BeCdO2 (I-42d), at 12 GPa | HSE | V/N: 10 Å³ per atom
Na2AgTlBr3Cl3 (No. 1) | r²SCAN (remark: doubtful: a label or description may not fit the structure that was computed) | c lattice constant: 7.481 angstrom
Rb$_2$LaScS$_4$ (rubidium lanthanum scandium sulfide) (P-3m1, trigonal) | WC (remark: doubtful) | hole effective mass (harmonic mean over directions): 2.044 m_e
SrZn$_2$GaSi (strontium zinc gallium silicide) (I4mm, tetragonal), +0.8% uniaxial strain along [100] | GGA-PBEsol | V/N: 19 Å³ per atom
BiSbTe2Br2 (Pm) | GLLB-SC | m$_e$*: 0.22 m_e
HfZrSnSe$_6$ (hafnium zirconium tin selenide) (P312, trigonal), -1.5% biaxial strain in the (0001) plane, other dimensions held | HSE06+D3(BJ) | computed band gap: 0.4 eV
Ba4PI4Br (C2/m) | LDA | m$_e$*: 0.48 m_e
LaRuSn3 (I4mm) | GGA-PBEsol | V/N: 25 Å³ per atom [experiment: LaRuSn3 (Pm-3n): volume = 23.34 Å³/atom (diffraction)]
SrNiCu2 (R-3m) | SevenNet-0 (machine-learned potential) | formation energy per atom: -0.1 eV atom⁻¹
SbRuO3 (R3c) | SOGGA11 | Debye temperature from elastic constants: 417.1 K
HfPt2Se5Te (P3m1), -1.6% biaxial strain in the (0001) plane | vdW-DF3-opt2 | V/N: 23 Å³ per atom
double perovskite strontium aluminum niobate, +4.5% uniaxial strain along [111], other dimensions held | r²SCAN (remark: without LO-TO splitting) | top zone-centre optical mode: 798 1/cm
Hf$_3$S$_4$Se$_2$ (Cm, monoclinic) | r²SCAN (remark: doubtful: it includes the strain energy of another functional's geometry) | formation energy per atom: -1.7 eV atom⁻¹
RuWP$_2$ (ruthenium tungsten phosphide) (P6$_3$/mmc, hexagonal) | HSE | DOS near E$_F$ (about ±0.2 eV): 0.311 states/eV per atom | arithmetic mean of the Voigt and Reuss shear moduli: 105.5 GPa | Hill-averaged Young's modulus: 277.9 GPa | C$_{11}$: 324.3 GPa | C$_{12}$: 208.9 GPa | C$_{13}$: 184.7 GPa
TlNO3 (R3m) | GGA-PBEsol (remark: without LO-TO splitting) | top zone-centre optical mode: 1338 1/cm
WSSe (P-6m2, hexagonal), +1.2% shear strain between [1-100] and [0001] | DD-r²SCANH | computed band gap: 1.4 eV [experiment: WSSe (P3m1): optical gap = 1.84 eV (film, 1 layer, photoluminescence band centre)]